First-principles data

Crystal, Space group, Case, Functional, V/N [Å3/atom], experimental value
CaLaCuGa intermetallic, F4̄3m, -, MS2, 24.1, -
BaRuAs (barium ruthenium arsenide), P4/nmm, (001) in-plane biaxial strain of -1%, DFT-PBEsol, 27.4, -
InGa3N4, Cm, -, PET-OMAD-S (machine-learned potential), 12.4, -
In₂MnSnS₄ (indium manganese tin sulfide), I4̄2m, -, DFT-PBEsol, 23.1, -
GePtO₄, I4₁md, -, hybrid DFT (HSE06), 10.0, -
Au₂ZnSnTe₄ (gold zinc tin telluride), I4̄2m, -, r2SCAN+D3(BJ)-ATM, 31.1, -
BaSrSnS4, Ama2, -, BEEF-vdW, 29.9, -
Ir3Ga2B, Pmm2, -, r2SCAN-L, 13.4, -
ZnPbTe₂ (zinc lead telluride), P4̄m2, -, TPSS, 37.5, -
BeMgZn₂S₄ (beryllium magnesium zinc sulfide), P4̄2m, (100) in-plane biaxial strain of -1%, AM05, 18.5, -
rutile germanium dioxide, -, "ε_[110] = +1%, uniaxial", r2SCAN-L, 9.5, unstrained GeO2 (P42/mnm): volume = 9.22 Å³/atom (diffraction)
Ca₂Al₂O₅ (dicalcium aluminate), Ima2, -, SevenNet-l3i5 (machine-learned potential), 11.6, -
D019 Ni₃Sn, -, "ε_[11̄00] = +2.4%, uniaxial", BEEF-vdW, 13.3, unstrained Ni3Sn (P63/mmc): volume = 12.89 Å³/atom (diffraction)
Ti₃Si₄C₇, R3m, (101̄0) in-plane biaxial strain of +1%, DFT-PBEsol, 11.5, -
KNaZn2Sb2, P-3m1, -, DFT-PBEsol, 27.7, -
In₅Ga₂Sb₃As₄, R3m, "ε_[0001] = -1.2%, uniaxial", hybrid DFT (HSE06), 29.4, -
LiI, P-3m1, -0.5% uniaxial strain along [1-100], rVV10, 31.9, unstrained LiI (Fm-3m): volume = 27.00 Å³/atom (diffraction)
La₂YO₃ (lanthanum yttrium oxide), P3̄m1, (0001) in-plane biaxial strain of -2.4%, DFT (r2SCAN), 15.7, -
Rh₄As₄SO₃, Cm, -, r2SCAN+D3(BJ)-ATM, 14.5, -
HgCd₄SSe₄, R3m, -, r2SCAN+rVV10, 27.8, -
Ag₂ZnSnTe₄ (silver zinc tin telluride), I4̄2m, -, PET-OMat-S (machine-learned potential), 33.2, -
CsPbO₆I, P312, -, PBEsol+D3, 19.2, -
Nb₂CrCu intermetallic, Fm3̄m, -, DFT-PBEsol, 14.6, -
W₂Mo intermetallic, P4/mmm, -, EAM (force field), 15.9, -
CdPbN₂ (cadmium lead nitride), I4̄2d, -, vdW-DF-cx, 17.2, -
CuInSSe, I2₁2₁2₁, -, DFT (r2SCAN), 22.8, -
CsCu₂BiCl₆ (cesium copper bismuth chloride), R3̄, under an applied pressure of 1.5 GPa, DFT-PBEsol, 30.0, -
Mo₆B₃C, Amm2, -, r2SCAN+D3(BJ)-ATM+SOC, 11.2, -
Ni₂ScGe₂ (nickel scandium germanide), I4/mmm, -, DFT-PBEsol, 14.6, -
TaVMoRh intermetallic, F4̄3m, -, DFT-PBEsol, 14.8, -
MgZr₃P (magnesium zirconium phosphide), Pm3̄m, -, MS-PBEl, 23.7, -
XA-type Ti₂CoAl, -, -, DFT (LDA), 13.4, -